## chalcopyrite cadmium germanium phosphide (I-42d, tetragonal), S substitutional on P, 1 in 16
LDA results
theoretical widest gap in the density of states around E_F: 0.458 eV
theoretical highest occupied to lowest unoccupied eigenvalue gap: 0.000 eV
expt.: undoped CdGeP2 (chalcopyrite, I-42d): band gap 1.72 eV

## nickel perrhenate (NiRe2O8) (P-3m1, trigonal)
HSE06 results
theoretical widest gap in the density of states around E_F: 4.931 eV
theoretical highest occupied to lowest unoccupied eigenvalue gap: 4.931 eV
maximum local spin moment: 1.764 Bohr magnetons

## thortveitite-type indium germanate (C2/m, monoclinic), Ir substitutional on In, 1 in 6
PBE0 results
remark: doubtful
theoretical widest gap in the density of states around E_F: 2.631 eV
expt.: undoped In2Ge2O7 (C2/m): band gap 4.43 eV

## YFe2O4 (P2/m)
HSE06 results
remark: doubtful: the cells may differ in a second way, such as a distortion that only some of them made, so their differences needn't come from the stated change
theoretical widest gap in the density of states around E_F: 1.408 eV
theoretical highest occupied to lowest unoccupied eigenvalue gap: 1.353 eV
maximum local spin moment: 3.811 Bohr magnetons

## Zn8SSeTe6 (Pmm2), neutral Te interstitial, 32-atom cell
HSE06 results
theoretical widest gap in the density of states around E_F: 2.177 eV
theoretical highest occupied to lowest unoccupied eigenvalue gap: 2.177 eV

## AuBiK2 (Cmcm, orthorhombic), Zn substitutional on Au, 25% Zn
r2SCAN+D3(BJ) results
theoretical widest gap in the density of states around E_F: 1.046 eV
theoretical highest occupied to lowest unoccupied eigenvalue gap: 0.000 eV

## Ag2AlS4Sb (P1, triclinic)
HSE06 results
theoretical widest gap in the density of states around E_F: 1.797 eV
theoretical highest occupied to lowest unoccupied eigenvalue gap: 1.797 eV

## As2Rb2Sn (Ibam, orthorhombic), Te substitutional on As, 1 in 12
HSE06 results
theoretical widest gap in the density of states around E_F: 0.828 eV
theoretical highest occupied to lowest unoccupied eigenvalue gap: 0.447 eV
net magnetic moment of the simulation cell (spin only): 1 Bohr magnetons
maximum local spin moment: 0.144 Bohr magnetons

## Cl6Cs2KRh (Fm-3m, cubic), neutral Cl-site vacancy, 40-atom cell
DD-RSH-CAM results
theoretical widest gap in the density of states around E_F: 4.905 eV
theoretical highest occupied to lowest unoccupied eigenvalue gap: 4.905 eV
net magnetic moment of the simulation cell (spin only): 1 Bohr magnetons
maximum local spin moment: 0.855 Bohr magnetons

## strontium hafnate (SrHfO3) (Cmcm, orthorhombic)
TASK results
theoretical widest gap in the density of states around E_F: 5.434 eV
theoretical highest occupied to lowest unoccupied eigenvalue gap: 5.434 eV
expt.: SrHfO3 (cubic perovskite, Pm-3m): band gap 6.1 eV

## Al5As4GaSb2 (P2, monoclinic), Se substitutional on As (site 3 of 3), 6.25% Se
r2SCAN results
theoretical widest gap in the density of states around E_F: 1.136 eV
theoretical highest occupied to lowest unoccupied eigenvalue gap: 0.000 eV

## sodium tellurite (Na2TeO3) (P21/c, monoclinic), S substitutional on O (site 3 of 3), 1 in 24
LDA results
theoretical widest gap in the density of states around E_F: 3.118 eV
theoretical highest occupied to lowest unoccupied eigenvalue gap: 3.118 eV

## tetragonal zirconia
HSE06 results
theoretical widest gap in the density of states around E_F: 5.739 eV
theoretical highest occupied to lowest unoccupied eigenvalue gap: 5.739 eV
expt.: band gap 5.8 eV (tetragonal)

## AgITe3 (Pmna, orthorhombic), As substitutional on Te (3-fold site), 1 in 24
HSE06 results
theoretical widest gap in the density of states around E_F: 1.428 eV
theoretical highest occupied to lowest unoccupied eigenvalue gap: 0.000 eV

## Mg3ZnO4 (P-43m), Ga substituting for Zn, 1 in 4
PBEsol results
theoretical widest gap in the density of states around E_F: 2.420 eV
theoretical highest occupied to lowest unoccupied eigenvalue gap: 0.000 eV

## LiBr (F-43m), neutral Kr interstitial, 54-atom cell
OFR2 results
theoretical widest gap in the density of states around E_F: 4.332 eV
theoretical highest occupied to lowest unoccupied eigenvalue gap: 4.332 eV
expt.: undoped LiBr (Fm-3m): band gap 7.6 eV

## GeNbO6Sc (P42nm, tetragonal), Sn substitutional on Nb, 1 in 4
HSE06 results
theoretical widest gap in the density of states around E_F: 3.569 eV
theoretical highest occupied to lowest unoccupied eigenvalue gap: 0.000 eV

## GaMg2N4P (Pmn21, orthorhombic)
DD-PBE0 results
theoretical widest gap in the density of states around E_F: 4.598 eV
theoretical highest occupied to lowest unoccupied eigenvalue gap: 4.598 eV

## LaLuO3 (R-3), neutral La-on-Lu antisite, 30-atom cell
HSE06 results
theoretical widest gap in the density of states around E_F: 5.410 eV
theoretical highest occupied to lowest unoccupied eigenvalue gap: 5.410 eV
expt.: LaLuO3 (Pnma): optical gap 5.6 eV (at an unstated temperature, on a single crystal)

## ordered AlAs0.4Sb0.6 (Cm, monoclinic), Si substitutional on As (site 1 of 2), 1 in 6
LDA results
theoretical widest gap in the density of states around E_F: 0.973 eV
theoretical highest occupied to lowest unoccupied eigenvalue gap: 0.000 eV

## BaKSb (P31m, trigonal)
DD-r2SCANH results
theoretical widest gap in the density of states around E_F: 1.581 eV
theoretical highest occupied to lowest unoccupied eigenvalue gap: 1.581 eV

## FeLiO6Ti2 (R3, rhombohedral)
r2SCAN results
remark: not the ground state
theoretical widest gap in the density of states around E_F: 1.825 eV
theoretical highest occupied to lowest unoccupied eigenvalue gap: 1.825 eV

## Hg2AsCl2 (C2/m)
HSE06 results
theoretical widest gap in the density of states around E_F: 2.213 eV
theoretical highest occupied to lowest unoccupied eigenvalue gap: 2.213 eV

## spinel cadmium indium selenide
HSE06 results
theoretical widest gap in the density of states around E_F: 1.077 eV
theoretical highest occupied to lowest unoccupied eigenvalue gap: 1.077 eV
expt.: CdIn2Se4 (α, P-42m): band gap 1.55 eV (indirect, photoconductivity)